rock-salt ScP in Fm-3m, #225, (001) slab, 8.0 Å film; BLYP; density of states within about 0.2 eV of the Fermi level 0.103 states/eV per atom
HfMoCN in P3m1, neutral Hf-on-Mo antisite, 36-atom cell; PBEsol; mean outward shift of the defect site's first shell of neighbours 0.076 Å; largest shift of a host atom 0.091 Å
tetragonal Ta₃NbC₂N₂ in I4/mmm, #139; PBEsol; volume 10.7 Å³/atom
tetragonal HgInGaTe₄ (mercury indium gallium telluride) in I-4, #82, Cd substitutional on In, 1 in 5; r2SCAN; computed widest gap near the Fermi level 1.067 eV; computed gap between filled and empty levels 0.000 eV
orthorhombic ZrTiSi₂ (zirconium titanium silicide) in Pmc2₁, #26; PET-OMat-S (machine-learned potential); shear modulus (Hill average) 87.28 GPa; Young's modulus (Hill average) 216.9 GPa
monoclinic RuNi₇Si₄ (ruthenium nickel silicide) in C2/m, #12; PET-OMat-S (machine-learned potential); lowest optical phonon at the zone centre (negative if imaginary) 86.05 cm⁻¹
trigonal GaAlNAs in P3m1, #156, (11-20) slab, 3.6 Å film; SevenNet-0 (machine-learned potential); surface energy 0.13 J/m2
monoclinic Ga₃AlO₆ (gallium aluminum oxide) in Cm, #8, Si substitutional on Ga (site 3 of 3), 1 in 9; PBEsol; lattice constant a 12.27 Å; lattice constant b 3.005 Å; lattice constant c 5.756 Å; mean distance from the doped site to its 4 nearest neighbours 1.666 Å; change in volume per atom 0.754 %
hexagonal Y₂O₃ in P-3m1, #164; LDA (remark: doubtful: it includes the strain energy of another functional's geometry); energy of formation -3.93 eV/atom; vs experiment: Y2O3 (Ia-3): formation enthalpy -1906.7 kJ/mol, or -3.9523 eV/atom
Al3NPSb in Cm, (010) surface, 3.6 Å film; PBEsol; computed smallest direct gap 1.964 eV
fcc Co, (111) slab, 16.0 Å film; PBEsol; work function 5.20 eV; vs experiment: Co (fcc, Fm-3m): work function 5 eV
AlIn3N4 in Pm-3m; PBEsol (remark: doubtful: the cell and its end members may not have kept one structure); energy of mixing from AlN and InN in the Fm-3m structure 185.3 meV/atom
TiO₂(B) in C2/m, #12, (100) slab, 11.6 Å film; PBE+U; ionization energy 7.24 eV; vs experiment: TiO2 (anatase, I41/amd): ionisation energy 7.3 eV (valence band maximum relative to vacuum)
rhombohedral CdPbSTe in R3m, #160, (11-20) slab, 4.2 Å film; r2SCAN; mean distance to the nearest neighbour 2.627 Å; distance between the film's outermost nuclei 2.789 Å; shortest distance between two atoms 2.516 Å
CsNiCl3 in P63/mmc; r2SCAN; energy of formation -1.62 eV/atom
Janus SnSSe, two-dimensional (2D) nanosheet, 4 layers; HSE06@PBE (remark: doubtful); electron affinity 4.84 eV
tetragonal Ba₂ZrSnO₆ (barium zirconium tin oxide) in P4/mmm, #123, Lu substitutional on Ba, 1 in 6; PW91 (remark: doubtful: it includes the strain energy of another functional's geometry); substitution energy 1.05 eV
orthorhombic GaNbO₄ (gallium niobium oxide) in Cmmm, #65, (010) slab, 10.0 Å film; PBEsol; ionization energy 7.24 eV
Al₂Ga₂Te₂SeS, two-dimensional (2D) nanosheet; PBEsol; mean distance to the nearest neighbour 2.479 Å; height between the outermost atoms 4.972 Å; lattice constant a 3.853 Å; lattice constant b 6.685 Å; mean distance from Al to its 4 nearest neighbours 2.498 Å; mean distance from Ga to its 4 nearest neighbours 2.549 Å
zinc-blende SnC in F-43m, (110) surface, 5.4 Å film, hydrogen-capped; r2SCAN; electron affinity 2.25 eV
MoGeSi in Pmn21, neutral Ge vacancy (8-fold site), 24-atom cell, from the pure elements; PBE; defect formation energy 2.67 eV
K2NiF4-type Ba₂ZrO₄, (001) slab, 13.4 Å film; HSE06@PBE; computed smallest direct gap 4.344 eV
InGaP2 in P3m1, (11-20) surface, 8.1 Å film; PBE; ionization energy 5.43 eV
tetragonal intermetallic CoPtNi in P4/nmm, #129, (100) slab, 3.9 Å film; EAM (force field); surface energy 2.64 J/m2
rhombohedral SnBiSbSe₄ in R3m, #160, two-dimensional (2D) nanosheet, 1 layer; rev-vdW-DF2; energy of formation -0.33 eV/atom
trigonal In₅GaN₄As₂ in P31m, #157, Se substitutional on As, 1 in 6; PBEsol; lattice constant a 6.493 Å; lattice constant c 6.027 Å; mean distance from the doped site to its 4 nearest neighbours 2.621 Å; change in volume per atom 0.461 %
ε-Fe₃N, neutral C interstitial, 24-atom cell; PBE; density of states within about 0.4 eV of the Fermi level 0.911 states/eV per atom; spin polarisation near the Fermi level -46.69 %; net spin moment of the cell 33.06 μB; largest spin moment on one atom 2.149 μB
pyrite-type PtP₂ in Pa-3, #205, (001) slab, 11.4 Å film; RPBE (remark: doubtful: it includes the strain energy of another functional's geometry); surface energy 1.26 J/m2
rhombohedral Sb₂Se₃, two-dimensional (2D) nanosheet, 1 layer; LDA; electron affinity 4.94 eV; vs experiment: Sb2Se3 (Pnma): electron affinity 4.15 eV
monoclinic Al₄BAs₅ in Cm, #8, Zn substitutional on Al (site 3 of 4), 1 in 12; r2SCAN; lattice constant a 6.736 Å; lattice constant b 3.891 Å; lattice constant c 16.23 Å; mean distance from the doped site to its 4 nearest neighbours 2.419 Å; change in volume per atom -0.325 %
rock-salt ScN in Fm-3m, #225; PBE; volume 11.4 Å³/atom; vs experiment: volume 10.94 Å³/atom (diffraction)
stishovite (SiO₂), (110) slab, 6.0 Å film; HSE06@PBE; electron affinity 3.44 eV; vs experiment: SiO2 (amorphous): electron affinity 0.9 eV (298 K)